First-principles data

crystal	space group	system	lab value	method	remark	result
lithium niobite (LiNbO2)	-	-	volume 9.66 Å³/atom (diffraction)	PET-MAD-S 1.6 (machine-learned potential)	-	volume 9.6 Å³/atom
Ag2YSi2	I4/mmm	-	-	r2SCAN+rVV10	-	formation energy -0.44 eV/atom
NaK2SbO4	I-4	-	-	r²SCAN	-	lattice constant a 6.174 Å; lattice constant c 7.605 Å; density 3.287 g/cm³; mean distance to the nearest neighbour 2.160 Å
Zn8Ni	I4/mmm	-	-	PET-OMat-S (machine-learned potential)	-	elastic constant C44 22.69 GPa; Poisson's ratio (Hill average) 0.401; longitudinal speed of sound in a polycrystal 3.772 km/s; transverse speed of sound in a polycrystal 1.534 km/s; elastic Debye temperature 214.1 K
InZn3Ca	I4mm	-	-	SevenNet-l3i5 (machine-learned potential)	-	formation energy -0.24 eV/atom
ZrScPd4Zn6	I4mm	-	-	r²SCAN	-	formation energy -0.48 eV/atom
ZnMnIn2F6	Fm-3m	+2% biaxial strain in the (110) plane, other dimensions held	-	r²SCAN	-	computed band gap 2.64 eV
NiIrSi4	P4/mmm	-	-	PET-OMat-S (machine-learned potential)	-	lowest optical phonon at the zone centre (negative if imaginary) 122.9 cm⁻¹
Al2SrS2Se2	Cccm	on the lattice of SrGa2S2Se2	-	r²SCAN	-	computed band gap 3.91 eV
GaSc2Y3N6	P4/mmm	-	-	LDA	doubtful: it includes the strain energy of another functional's geometry	formation energy -1.79 eV/atom
lithium iodide (LiI)	P-3m1	+1% uniaxial strain along [1-100]	unstrained LiI (rock salt, Fm-3m): band gap 6.1 eV (mostly low-temperature values)	r2SCAN+D3(BJ)	-	computed band gap 4.81 eV
SnRbH	Ama2	-	-	PBEsol	-	shear modulus (Hill average) 7.85 GPa; Young's modulus (Hill average) 19.95 GPa; Poisson's ratio (Hill average) 0.271; longitudinal speed of sound in a polycrystal 2.545 km/s; transverse speed of sound in a polycrystal 1.427 km/s
In2MgGeO6	R3	-	-	r²SCAN	-	static dielectric constant 11.9
Li2ThSr2Se5	C2/m	-	-	SevenNet-l3i5 (machine-learned potential)	-	volume 26.6 Å³/atom
Fr2WOCl5	I4mm	at 2 GPa	-	r²SCAN	-	lowest optical phonon at the zone centre (negative if imaginary) 37.25 cm⁻¹
GaTaO4	C2/m	-	-	BEEF-vdW	-	formation energy -2.46 eV/atom
SnScAg2	P4/mmm	-	-	PBEsol	-	lowest optical phonon at the zone centre (negative if imaginary) 82.49 cm⁻¹; resistivity from phonons at 300 K (in the basal plane) 17.67 μΩ cm; resistivity from phonons at 300 K (along c) 12.96 μΩ cm; electron-phonon coupling constant λ 0.317; electrons' mean free path at 300 K 8.174 nm
MnV3Zr2	R-3m	-	-	PET-OMat-S (machine-learned potential)	-	lowest optical phonon at the zone centre (negative if imaginary) 139.2 cm⁻¹
MoSi2-type PdTi2	-	-4.5% biaxial strain in the (100) plane	-	HSE06	-	lowest optical phonon at the zone centre (negative if imaginary) 160.1 cm⁻¹
Al2In4P3Sb3	P3m1	-0.8% uniaxial strain along [11-20]	-	r²SCAN	-	lattice constant a 4.319 Å; lattice constant c 21.19 Å; density 4.741 g/cm³; mean distance to the nearest neighbour 2.571 Å; shortest distance from Al to its first shell of neighbours 2.364 Å; longest distance from Al to its first shell of neighbours 2.669 Å
In4NAs3	Amm2	-1.5% biaxial strain in the (001) plane	-	PBEsol	-	lowest optical phonon at the zone centre (negative if imaginary) 34.14 cm⁻¹
ordered CdPbS1.5Se0.5	Pmm2	-	-	HSE06	-	computed smallest direct gap 1.733 eV
MoWSiN	Pmm2	-	-	RPA@r2SCAN	-	formation energy -0.07 eV/atom
MoV2N	P4/nmm	-	-	PBEsol	-	density of states within about 0.2 eV of the Fermi level 0.673 states/eV per atom; shear modulus (Hill average) 109.5 GPa; Young's modulus (Hill average) 289.5 GPa; elastic constant C11 452.7 GPa; elastic constant C12 211.9 GPa; elastic constant C13 168.7 GPa